Computed values

When a neutral Cu interstitial defect in Se6 Te1 Zn7 in Imm2 (28-site supercell) is calculated with r2SCAN, the largest shift of a host atom is 0.353 Å.

We ran TASK on ordered BaAu2Si0.5Ge0.5S2Se2 in P2 and found that its onset of strong absorption (10 per μm) is 3.521 eV, its reflectance at 589 nm is 18.69 %, its refractive index at 589 nm is 2.523, its extinction coefficient at 589 nm is 0.006, its refractive index at 193 nm is 2.312 and its extinction coefficient at 193 nm is 1.466.

We ran r2SCAN on a substitutional Co impurity at the Ru site in Ir3 Ru1 in I4/mmm (1/8 substitution) (remark: doubtful) and found that its net spin moment of the cell is 2.524 μB.

When the (100) Ga1 Pd2 Y1 surface in Pnma (t_film = 10.9 Å) is calculated with r2SCAN, the work function is 4.33 eV.

We ran r2SCAN+rVV10 on Si substituting for As (4-fold site) in Mg4PbP2As2 in P4/mmm (1 in 8) and found that its density of states within about 0.4 eV of the Fermi level is 0.432 states/eV per atom.

When the (010) Fe2 Nb2 O7 surface in C2/m (t_film = 8.1 Å) is calculated with MVS, the theoretical band gap is 0.62 eV.

We ran SCAN+rVV10 on In2 Rh3 Ti1 in P4/mmm and found that its density of states within about 0.4 eV of the Fermi level is 0.495 states/eV per atom.

When a neutral Mo vacancy in Ti2Mo2C3 in R-3m (28-atom cell) is calculated with PBEsol, the density of states within about 0.4 eV of the Fermi level is 0.386 states/eV per atom.

When a substitutional Ge impurity at the Sb site (site 2 of 3) in Al4 As3 B2 Sb3 in Cm (1/9 substitution) is calculated with PBEsol (remark: doubtful: it relaxed to a cell whose proportions differ from the given one's by over 8%), the substitution energy is 0.07 eV.

We ran PBEsol on the (0001) Al1 V3 Zn3 surface in P63/m (t_film = 8.7 Å) and found that its surface energy is 1.79 J/m2.

When the (11-20) As2 Cd1 Na4 surface in R-3m (t_film = 12.8 Å) is calculated with r2SCAN, the electron affinity is 3.07 eV.

When PbFCl-type DyOCl is calculated with mTASK, the magnetic moment is 1.67 μB/atom. In the lab, it shows a saturation moment per atom of 3.067 μB (tetragonal PbFCl-type, single crystal, in a saturating field, along a, 2 K, magnetometry).

When Ag1 Cu1 Li2 O4 Sr2 in C2 is calculated with SevenNet-0 (machine-learned potential), the bulk modulus is 58 GPa.

When As3 B2 In2 P1 in P-4m2 is calculated with HSE06, the theoretical band gap is 0.62 eV.

When a neutral Sn vacancy in Sc3SnO in Pm-3m (35-atom cell, from the pure elements) is calculated with SOGGA (remark: doubtful: it includes the strain energy of another functional's geometry), the formation energy is 3.26 eV.

We ran vdW-DF-cx on a neutral Sn monovacancy (4-fold site) in C1 Si3 Sn1 in Cm (relative to the pure elements, supercell of 30 atoms) (remark: doubtful: it includes the strain energy of another functional's geometry) and found that its formation energy is -0.61 eV.

When the (010) Ag1 Cu9 surface in C2/m (t_film = 7.2 Å) is calculated with PET-MAD-S 1.6 (machine-learned potential), the surface energy is 1.63 J/m2.

When a neutral As-on-Ga antisite (site 3 of 4) in Ga8P7As in R3 (32-atom cell) is calculated with HSE06, the theoretical widest gap near the Fermi level is 0.797 eV and the theoretical gap between filled and empty levels is 0.797 eV.

When the (10-10) Fe1 Ga3 Nb2 surface in P63/mmc (t_film = 4.4 Å) is calculated with PBEsol+DMFT, the largest lasting moment of a d shell in the paramagnet is 1.179 μB, the largest instantaneous moment of a d shell is 2.047 μB and the mass enhancement of the quasiparticles is 2.161.

When Co1 Ga2 Ir1 in P4/mmm is calculated with PBEsol+DMFT, the largest lasting moment of a d shell in the paramagnet is 0.279 μB, the largest instantaneous moment of a d shell is 1.385 μB and the mass enhancement of the quasiparticles is 1.466.

We ran LDA on B1 Ga2 Mg3 Ru3 in P31m and found that its density of states within about 0.4 eV of the Fermi level is 0.548 states/eV per atom.

We ran r2SCAN on the (110) Fe4 Mn1 Ni4 Pt1 surface in P4mm (t_film = 7.2 Å) and found that its density of states within about 0.2 eV of the Fermi level is 0.769 states/eV per atom, its spin polarisation near the Fermi level is -58.21 % and its largest spin moment on one atom is 4.318 μB.

We ran HSE06 on the (110) Ir1 Nb1 Ti1 V1 surface in F-43m (t_film = 6.5 Å) (remark: doubtful: it includes the strain energy of another functional's geometry) and found that its surface energy is 2.69 J/m2.

When the (11-20) ordered Ba0.5Ca0.5Ni2Ge surface in P-6m2 (t_film = 10.2 Å) is calculated with HSE12s, the work function is 3.16 eV.

We ran PET-OMAD-S (machine-learned potential) on Na2 Sc1 Se4 Y1 in P2/m and found that its shear modulus (Hill average) is 26.72 GPa, its Young's modulus (Hill average) is 66.22 GPa and its Poisson's ratio (Hill average) is 0.239.

When Pd3 V4 in P6/mmm is calculated with MACE-MPA-0 (machine-learned potential), the bulk modulus is 169 GPa.

We ran LDA on the (11-20) Ba1 Pt1 Sr1 Zn1 surface in R3m (t_film = 6.7 Å) and found that its theoretical band gap is 0.00 eV.

We ran r2SCAN on a substitutional Ga impurity at the Sb site in Au3 Sb2 in Ibam (1/12 substitution) and found that its substitution energy is -0.45 eV.

We ran r2SCAN+rVV10 on In1 Sn1 Te1 in R-3m (remark: doubtful: it includes the strain energy of another functional's geometry) and found that its formation energy is -0.27 eV/atom.

When the (10-11) surface of hcp Ag in P63/mmc (10.9 Å film) is calculated with PBEsol, the density of states within about 0.2 eV of the Fermi level is 0.297 states/eV per atom.

We ran LDA on ordered Bi3Te1.5S2.5 in Cm (remark: doubtful: it includes the strain energy of another functional's geometry) and found that its formation energy is -0.27 eV/atom.

When a nanosheet of S4 Se2 Sn3 in P-1 (number of layers: 1) is calculated with PET-OMat-S+D3(BJ) (machine-learned potential), the cleavage energy is 0.32 J/m2.